Calculated properties

* trigonal PdPo2 [P-3m1], wavelength: 633, thickness: 10: PBE CIE 1976 a,b chroma 5, α_sol (flat surface) 23 %, T_vis (10 nm film) 28 %, bandwidth of hyperbolic dispersion 0.00 eV
* MoSi2-type TaNi2: r2SCAN+rVV10 E_form -0.32 eV per atom
* monoclinic Pb2O(SO4) [C2/m]: HSE06 calculated minimum direct energy gap 4.50 eV
* orthorhombic LiSbSBr2 [Cmcm]: r2SCAN+rVV10 crystal density 4.44 g/cm³, E_coh 3.06 eV per atom
* CaAlGe [P-6m2]: r²SCAN crystal density 3.38 g/cm³, decomposition energy (negative if stable) 39 meV/atom, E_coh 3.71 eV per atom, electronic density of states at the Fermi level N(EF) 0.33 per eV per atom
* SrZnSbAs [P4/nmm]: r²SCAN α_sol (flat surface) 52 %, plasmonic FOM (−Re ε/Im ε) at 555 nm 0.00, reflectivity at 555 nm 25 %, visible light transmission (VLT) at 10 nm film thickness 61 %, reflectance difference between polarizations at 555 nm 12 points, ωp,mid/ωp,max (principal values) 1
* 4H-PbI2 [P63mc]: r2SCAN+rVV10 (remark: without LO-TO splitting) highest Γ-point phonon frequency 127 cm⁻¹ [experiment: PbI2 (P-3m1): highest zone-centre phonon 93.97 cm⁻¹ (film, Raman spectroscopy)]
* Hf2AsS2 [R-3m]: r²SCAN signed spin polarisation of the current (majority +, minority −) 0.0 %, average in-plane plasma frequency 4.29 eV
* trigonal cesium strontium bismuth chloride CsSrBiCl6 [P312]: crystal optics for second-harmonic generation (r2SCAN+rVV10's bands, shifted to HSE06's gap) shortest phase-matched second-harmonic wavelength 394 nm, Δn(1550 nm) 0.064, walk-off angle ρ for the best phase-matched direction at 1550 nm 2.0 deg
* hexagonal Er2CBi [P63/mmc]: r²SCAN (remark: 4f moments left out) net magnetic moment μ 0.00 Bohr magnetons per atom
* orthorhombic SnICl [Pnma]: r2SCAN, of the electrons alone, at long wavelengths birefringence 0.188, index of refraction (n) 2.570
* cubic sodium rhenium oxide NaRe2O6 [Fm-3m]: r²SCAN lowest principal value of ρe-ph at 300 K from the r2SCAN functional 5.12 micro-ohm cm, ρ_max/ρ_min over crystal directions in r2SCAN 1, Ziman resistivity ρe-ph at T = 77 K 0.36 micro-ohm cm, temperature coefficient of resistivity (TCR) due to electron-phonon scattering at 300 K, calculated with r2SCAN 0.524 % per K, Drude mean free time of electrons at 300 K from the r2SCAN functional 25.7 fs, Drude plasma frequency calculated with r2SCAN 6.10 eV
* hexagonal actinium bismuth bromide AcBiBr6 [P-6]: r²SCAN ε∞ 5.21
* cubic barium zinc tungsten oxide Ba2ZnWO6 [Fm-3m]: HSE06 calculated minimum direct energy gap 4.56 eV, bandgap calculated with spin–orbit coupling (SOC) 4.46 eV
* Na3TaS4 [I-42m]: r2SCAN+rVV10 net magnetic moment μ 0.00 Bohr magnetons per atom
* rhombohedral scandium tantalum molybdenum carbide Sc2TaMoC4 [R-3m]: r²SCAN E_form -0.64 eV per atom
* trigonal lithium copper silicide Li5Cu2Si2 [P-3m1]: r2SCAN+rVV10, for the best-conducting or the mean polarisation lowest plasmon energy ħω_p (highest-conductivity or averaged polarization) 2.59 eV
* trigonal Hf4CN2S2 [P-3m1]: r2SCAN+rVV10 crystal density 10.28 g/cm³, decomposition energy (negative if stable) 130 meV/atom, E_coh 7.27 eV per atom, electronic density of states at the Fermi level N(EF) 0.21 per eV per atom
* rhombohedral potassium thallium zirconium telluride KTlZr2Te4 [R-3m]: r²SCAN (remark: the magnetic order is undecided) maximum atomic magnetic moment μ_max 0.49 μB, saturation magnetization 0.07 T, absolute spin polarisation at the Fermi level 20 %, energetic preference for ferromagnetism over the lowest-lying alternative ordering 1 meV per magnetic atom
* LiYPd [P-62m]: r²SCAN net magnetic moment μ 0.00 Bohr magnetons per atom
* orthorhombic zinc gallium tantalum nitride Zn2GaTaN4 [Pmn21], temperature: 300: Boltzmann equation in PET-MAD, on a structure that the potential relaxed and DFT didn't average κL at 300 K (MLIP, BTE) 47.96 W m⁻¹ K⁻¹, largest eigenvalue of the κl tensor at 300 K (MLIP + BTE) 52.21 W m⁻¹ K⁻¹, MLIP-BTE phonon thermal conductivity at 300 K, minimised over all directions 42.09 W m⁻¹ K⁻¹, ratio of maximum to minimum directional lattice thermal conductivity at 300 K from the Boltzmann transport equation with a machine learning interatomic potential 1.24, isotropic average of κl at 300 K in the absence of isotopic disorder (MLFF-based Boltzmann transport calculation) 51.07 W m⁻¹ K⁻¹, mean frequency-normalised phonon linewidth at 300 K from MLIP-based Boltzmann transport 0.5 %
* cubic TlOH [P213]: r2SCAN+rVV10 B0 21 GPa
* orthorhombic MoAsP [Cmc21]: PBEsol thermal pressure coefficient at 300 K (PBEsol) 3.25 MPa/K
* cubic In2SiF6 [Fm-3m]: HSE06 net magnetic moment μ 0.00 Bohr magnetons per atom
* ThIrC [P42/mmc]: r²SCAN crystal density 13.20 g/cm³, decomposition energy (negative if stable) 96 meV/atom, E_coh 7.52 eV per atom, electronic density of states at the Fermi level N(EF) 0.35 per eV per atom
* cubic lithium nickel zinc silicide LiNiZnSi [F-43m]: r²SCAN 300 K resistivity of 8-nm-wide square nanowires calculated with the r²SCAN functional 17.1 micro-ohm cm
* Na2CaHg [P4mm]: r2SCAN+rVV10 E_form -0.27 eV per atom
* tetragonal molybdenum aluminum silicide Mo9Al2Si [P42/mmc]: r²SCAN E_form -0.28 eV per atom
* cubic iron nickel hydride FeNi3H [Pm-3m]: r²SCAN E_form -0.06 eV per atom
* monoclinic calcium tin iodide CaSnI4 [P21/m]: r2SCAN+rVV10 net magnetic moment μ 0.00 Bohr magnetons per atom
* cubic LiPt intermetallic [Pm-3m]: r²SCAN net magnetic moment μ 0.00 Bohr magnetons per atom
* SrLaO2Br [Cmcm]: HSE06 net magnetic moment μ 0.00 Bohr magnetons per atom